crystal; space group; system; method; remark; result; measured
CaSn2S3; P-3m1, No. 164; -; DFT (r2SCAN); -; enthalpy of formation -1.07 eV per atom; -
SrAuSb; P-6m2, No. 187; -; DFT-PBEsol; -; min. optical phonon freq. at Γ (imag. as negative) 28.10 cm^-1; -
beta-MoGe2; -; -; BEEF-vdW; -; enthalpy of formation -0.10 eV per atom; -
K2PtS2; Cmc21, No. 36; -; r²SCAN+D3(BJ)-ATM; -; average volume per atom 24.4 Å³ per atom; K2PtS2 (Immm): volume 23.82 Å³/atom (diffraction)
Sc2GaN3; Cmcm, No. 63; -; DFT (LDA); doubtful: it includes the strain energy of another functional's geometry; enthalpy of formation -1.60 eV per atom; -
Rb2CrF5; P4/mmm; +3% biaxial strain in the (001) plane; DFT (r2SCAN); -; "highest phonon frequency at q = 0 for the cell used in the calculation 626.6 cm^-1; maximum local spin moment 2.530 μ_B; ΔE vs. the undeformed cell 4.606 meV/atom; average in-plane stress (tensile positive) 1.250 GPa"; -
BaS; P63/mmc, No. 194; -; DFT-PBEsol; -; bulk modulus B0 45 GPa; BaS (Fm-3m): bulk modulus 55.6 GPa
Ba2TiNbO6; Fm-3m, No. 225; at 4 GPa; DFT (LDA); -; electronic DOS in a window of about ±0.2 eV centered on the Fermi energy 0.207 states/eV per atom; -
Sc2TiN3; P-3m1; -; DFT (r2SCAN); -; electrical resistivity at 300 K 24.1 uOhm cm; -
SnZrF6; Fm-3m; -; hybrid DFT (HSE06); -; "volumetric mass density 3.103 g/cc; average nearest-neighbor distance 2.065 Å; a-axis length 8.851 Å; ⟨d⟩ from the Zr site to its 6 NNs 2.015 Å"; SnZrF6 (phase not stated): density 4.21 g/cm³ (298 K)
Sr3Au2Mg2P4; P-3m1; -; PET-OMAD-S (machine-learned potential); -; "GH 39.66 GPa; Young's modulus (Voigt–Reuss–Hill average) 97.92 GPa; elastic stiffness c11 129.4 GPa; elastic stiffness c12 42.55 GPa; elastic stiffness c13 32.99 GPa; elastic stiffness c33 88.82 GPa"; -
Ga2NP; P3m1, No. 156; +1.2% biaxial strain in the (10-10) plane; DFT (r2SCAN); -; average volume per atom 15.9 Å³ per atom; -